Simulation summary

Q: What does r²SCAN+rVV10 give for a substitutional lead impurity at the aluminum site (PbAl) in Rh2O3(II)-type alumina (1 of 16 replaced) (remark: doubtful: the cell isn't fully relaxed)?
A: The calculated widest gap near the Fermi level is 3.012 eV and the calculated gap between filled and empty levels is 0.279 eV.
Experimentally, undoped Al2O3 (phase not stated) has a band gap of 8.7 eV (approximate value).

Q: What does HISS give for PdPtS4 (C2/m)?
A: The calculated widest gap near the Fermi level is 1.290 eV and the calculated gap between filled and empty levels is 1.290 eV.

Task: estimate the TASK result for InBiO4 (P2/c).
Answer: calculated widest gap near the Fermi level 2.316 eV and calculated gap between filled and empty levels 0.628 eV

Task: estimate the HSE06+D3 result for Te substituting for S (4-fold site) in Bi2OS2 (P4/nmm) (25% Te) (remark: doubtful).
Answer: calculated widest gap near the Fermi level 0.785 eV and calculated gap between filled and empty levels 0.785 eV
When undoped Bi2OS2 (tetragonal layered, CeOBiS2 type, P4/nmm) is measured, the band gap is 0.99 eV (powder, diffuse reflectance).

Q: What does MN12-SX give for a neutral selenium monovacancy (VSe) (6-fold site) in Sb6Se4Te5 (P-1) (30-atom simulation cell)?
A: The calculated widest gap near the Fermi level is 0.625 eV and the calculated gap between filled and empty levels is 0.625 eV.

Q: What does hybrid DFT (HSE06) give for BGa4P5 (I-4m2)?
A: The calculated widest gap near the Fermi level is 1.395 eV and the calculated gap between filled and empty levels is 1.395 eV.

Q: What does r²SCANh give for fergusonite yttrium orthovanadate?
A: The calculated widest gap near the Fermi level is 4.012 eV and the calculated gap between filled and empty levels is 4.012 eV.
When YVO4 (zircon, I41/amd) is measured, the band gap is 3.8 eV (single crystal, optical absorption and reflectance).

Task: estimate the hybrid DFT (HSE06) result for As substituting for S (site 2 of 2) in ScIn3S6 (R3) (1 in 18).
Answer: calculated widest gap near the Fermi level 0.957 eV, calculated gap between filled and empty levels 0.957 eV, net spin moment of the cell 1 μB and largest spin moment on one atom 0.341 μB

Task: estimate the hybrid DFT (HSE06) result for KPZn (P-6m2).
Answer: calculated widest gap near the Fermi level 1.510 eV and calculated gap between filled and empty levels 1.510 eV

Task: estimate the DFT (r2SCAN) result for a substitutional lead impurity at the silicon site (PbSi) (site 2 of 4) in 8H-silicon carbide (with 12.5% lead).
Answer: calculated widest gap near the Fermi level 0.211 eV and calculated gap between filled and empty levels 0.211 eV
Experimentally, undoped SiC (8H, P63mc) has a band gap of 2.86 eV (indirect, exciton gap).

Task: estimate the DFT (r2SCAN) result for a neutral Cd vacancy (site 4 of 5) in Cd5ZnSTe5 (P3m1) (36-atom cell) (remark: doubtful: the moment doesn't fit the electron count, so bands are partly filled on this k-mesh).
Answer: calculated widest gap near the Fermi level 1.244 eV and calculated gap between filled and empty levels 0.000 eV

Q: What does hybrid DFT (HSE06) give for a substitutional platinum impurity at the silver site (PtAg) in AgGaMg2Se4 (I-42m) (1 of 8 replaced)?
A: The calculated widest gap near the Fermi level is 1.559 eV, the calculated gap between filled and empty levels is 1.559 eV, the net spin moment of the cell is 1 μB and the largest spin moment on one atom is 0.587 μB.